Computed values

PbZn3Se3Te [R3m] by r²SCAN+rVV10 => volume 27.3 Å³ per atom
SrCaSn2O6 (strontium calcium tin oxide) [Amm2] by PBEsol+D3(BJ) => volume 12.4 Å³ per atom
AlAs (aluminum arsenide), under uniaxial strain of +1.5% in the [110] direction by r²SCAN => volume 23.1 Å³ per atom; vs lab value: unstrained AlAs (F-43m): volume 22.67 Å³/atom (diffraction)
trigonal BaSi2 [P-3m1], under an applied pressure of 6 GPa by MS2 => volume 23.0 Å³ per atom; vs lab value: BaSi2 (P-3m1) at ambient pressure: volume 25.20 Å³/atom (diffraction)
HgTl2PbCl4 (mercury thallium lead chloride) [C2/m] by GGA-PBEsol => volume 29.5 Å³ per atom
In2Se (indium selenide) [C2/m] by GGA-PBEsol => volume 26.4 Å³ per atom
CuInSe2 (copper indium selenide) [P3m1] by r²SCAN+SOC => volume 24.6 Å³ per atom; vs lab value: CuInSe2 (I-42d): volume 24.26 Å³/atom (diffraction)
Ta-W-Mo compound Ta3W2Mo [P4/mmm] by rev-vdW-DF2 => volume 16.7 Å³ per atom
SrO (strontium oxide) [P63/mmc], P63/mmc before relaxation by r²SCAN => volume 20.3 Å³ per atom; vs lab value: SrO (Fm-3m): volume 17.01 Å³/atom (diffraction)
CdGa2Se2Te2 [C2] by GGA-PBEsol => volume 28.4 Å³ per atom
Ba-Cu-Au compound Ba2CuAu [P63/mmc], under uniaxial strain of -1.5% in the [1-100] direction by GGA-PBEsol => volume 35.8 Å³ per atom
MgHgZn3S3Te2 [Cm] by r²SCANh => volume 24.7 Å³ per atom